DFT results

spinel cadmium indate (Fd$\bar{3}$m, #227) by LAK => theoretical E$_{gap}$ 1.63 eV
orthorhombic AgVO$_{2}$(IO$_{3}$)$_{2}$ (Pccn, #56) by DFT-LDA => theoretical E$_{gap}$ 0.75 eV
monoclinic CuCd(SeO$_{3}$)$_{2}$ (P2$_{1}$/c, #14), r2SCAN-optimized structure by HISS => theoretical E$_{gap}$ 4.95 eV
Ag2In2GeSe6 (Cc) by HSE06+D3 => theoretical E$_{gap}$ 1.36 eV [measured: band gap 1.62 eV (100 K, optical absorption edge)]
RuO2 (Pa-3) by rVV10 => theoretical E$_{gap}$ 0.00 eV [measured: RuO2 (rutile, P42/mnm): band gap 0 eV (metallic, no gap)]
zinc-blende beryllium selenide by PBE0 => theoretical E$_{gap}$ 4.17 eV [measured: band gap 4.2 eV]
rhombohedral boron subphosphide (R$\bar{3}$m, #166), r2SCAN-optimized structure by PBE0 => theoretical E$_{gap}$ 3.90 eV [measured: band gap 3.3 eV (300 K, indirect)]
CdI2-type tin(IV) selenide by B3LYP (remark: it relaxed far from the starting structure) => theoretical E$_{gap}$ 1.86 eV [measured: band gap 1.0 eV (CdI2 type (C6), indirect)]
cubic thorium oxide (Fm$\bar{3}$m, #225), r2SCAN-optimized structure by PBE0 => theoretical E$_{gap}$ 6.87 eV [measured: band gap 5.5 eV (approximate)]
anglesite (lead sulphate) by r2SCAN+D4 => theoretical E$_{gap}$ 4.73 eV
wurtzite magnesium telluride (P6$_{3}$mc, #186) by r2SCAN meta-GGA => theoretical E$_{gap}$ 3.16 eV [measured: band gap 3.49 eV (β, wurtzite, direct)]
orthorhombic Pb$_{4}$V$_{2}$O$_{4}$(Se$_{2}$O$_{5}$)(SeO$_{3}$)$_{4}$ (Fdd2, #43) by PBE+U => theoretical E$_{gap}$ 2.49 eV
pyrite iron disulphide by BLYP => theoretical E$_{gap}$ 0.59 eV
pyrite-type SiAs2 (Pa-3) by r2SCAN-L => theoretical E$_{gap}$ 0.00 eV
monoclinic Tl$_{2}$SnS$_{3}$ (C2/m, #12) by LAK => theoretical E$_{gap}$ 1.54 eV [measured: band gap 1.44 eV (monoclinic)]
FeSi2 (Cmce) by HSEsol => theoretical E$_{gap}$ 1.64 eV [measured: band gap 0.89 eV (β, direct, optical absorption)]